DFT results

Within DFT (PBE), a neutral N-site vacancy (next to 2 Si) in tetragonal ZrSi4GeN8 in I-4 (periodic cell with 28 atoms) is found to have a total spin magnetic moment of the cell of 1 μB and a maximum site-projected spin moment of 0.075 μB.
Within DFT (PBE), neutral interstitial H in tetragonal ordered Ti0.5Zr0.5N in P4/mmm (periodic cell with 32 atoms) is found to have an electronic DOS in a window of about ±0.4 eV centered on the Fermi energy of 0.411 states/eV per atom.
Within DFT (PBEsol), the (100) orthorhombic Zn3SeTe2 surface in Imm2 (8.4 Å thin film) is found to have a valence band maximum below the vacuum level of 5.3 eV.
the (001) clinopyroxene MgGeO3 surface in C2/c (7.6 Å thin film) was studied in DFT (PBE), where its calculated minimum direct band gap equals 1.996 eV. When bulk MgGeO3 (Pbca) is measured, the optical gap is 5.68 eV (polycrystal, 295 K, diffuse reflectance).
Within DFT (PBE), a neutral Cs interstitial in CsCl-type CsI in Pm-3m (32-atom cell, Cs-rich) is found to have a formation enthalpy of 2.5 eV.
cubic KInGa2 in Fm-3m was studied in DFT (PBEsol), where its density equals 5.236 g/cm3, its ⟨d_NN⟩ equals 3.115 Å, its lattice parameter a equals 7.193 Å, its average distance d_avg from In to the 8 nearest atoms equals 3.115 Å and its average distance d_avg from Ga to the 8 nearest atoms equals 3.115 Å.
the (10-10) hexagonal LiC6 surface in P6/mmm (11.2 Å thin film) was studied in DFT (PBEsol), where its surface energy γ equals 4.1 J m⁻².
Within DFT (PBE), the (100) orthorhombic Ni2Ge surface in Pnma (10.3 Å thin film) is found to have a surface energy γ of 1.2 J m⁻².
Within HSE06@PBE, the (100) orthorhombic HfGeO4 surface in Cmmm (9.8 Å thin film) is found to have a valence band maximum below the vacuum level of 9.0 eV.
A neutral Sc vacancy (site 1 of 2) in Sc2InAl3N6 in Amm2 (24-atom cell) was studied in revTPSS (remark: doubtful: the moment doesn't fit the electron count, so bands are partly filled on this k-mesh), where its calculated largest gap near E_F equals 1.661 eV and its calculated HOMO-LUMO gap equals 0.000 eV.
Within AM05, the (100) orthorhombic TiFe3Co2 surface in Cmmm (6.0 Å thin film) (remark: doubtful) is found to have a workfunction of 4.3 eV.
Y4Al2SnPbSi4 in P-1 was studied in MACE-MPA-0 (machine-learned potential), where its bulk modulus K equals 70 GPa.
Within rigid-ion Morse (force field), the (10-10) surface of Mg5ZnO6 in P31m (5.0 Å film) is found to have a surface energy γ of 1.3 J m⁻².
Within r²SCAN+rVV10, an I-for-Te substitution (site 4 of 4) in monoclinic SnGe4SeTe4 in Cm (1 out of 12) is found to have a ΔE_sub of 0.5 eV.
monoclinic ordered Sn0.5Ge0.5Se in P2_1/m was studied in HSE06@PBE, where its calculated minimum direct band gap equals 1.253 eV.
A sheet of CdCl2-type CoCl2 (N = 5 layers) was studied in HSE03, where its calculated energy gap equals 3.9 eV. Experimentally, CoCl2 (R-3m) has a band gap of 3.9 eV (film, 1 layer, scanning tunnelling spectroscopy at low temperature).
Within PBE+D3(BJ), the (110) cubic BeAlB surface in F-43m (5.2 Å thin film) (remark: doubtful: it includes the strain energy of another functional's geometry) is found to have a surface energy γ of 2.3 J m⁻².
Within DFT (PBE), S substituting for N in rock-salt ZrN in Fm-3m (1 in 16) (remark: doubtful: it includes the strain energy of another functional's geometry) is found to have a ΔE_sub of 2.4 eV.
Within MACE-MPA-0 (machine-learned potential), tetragonal Fe3CoNi2 in P4/mmm is found to have a bulk modulus K of 160 GPa.
InGa3AsPSb2 in Cm was studied in DFT (PBEsol), where its density equals 5.343 g/cm3, its ⟨d_NN⟩ equals 2.484 Å, its lattice parameter a equals 13.94 Å, its cell length b equals 4.198 Å, its cell parameter along the c axis equals 7.264 Å and its β (conventional cell) equals 99.89 deg.
Within DFT (PBEsol), a neutral N-site vacancy (site 3 of 8) in monoclinic ordered Si0.5Ge2.5N4 in Pm (periodic cell with 28 atoms) (remark: doubtful) is found to have a total spin magnetic moment of the cell of 0.166 μB and a maximum site-projected spin moment of 0.019 μB.
Within DFT-LDA, a neutral Ge vacancy in Hf2Ge in I4/mcm (under -2% of biaxial strain in the (001) plane, 24-atom cell) is found to have an electronic DOS in a window of about ±0.4 eV centered on the Fermi energy of 0.580 states/eV per atom.
Within r²SCAN+D3(BJ), a sheet of monoclinic PdTaNbS6 in Cm (N = 2 layers) is found to have an energy of cleavage of 0.5 J m⁻².
Within HSEsol, a Nb-for-Hf substitution (site 2 of 2) in orthorhombic ordered Hf0.75Zr0.25O2 in Amm2 (1 out of 6) is found to have a calculated largest gap near E_F of 3.309 eV, a calculated HOMO-LUMO gap of 1.596 eV, a total spin magnetic moment of the cell of 1 μB and a maximum site-projected spin moment of 0.772 μB.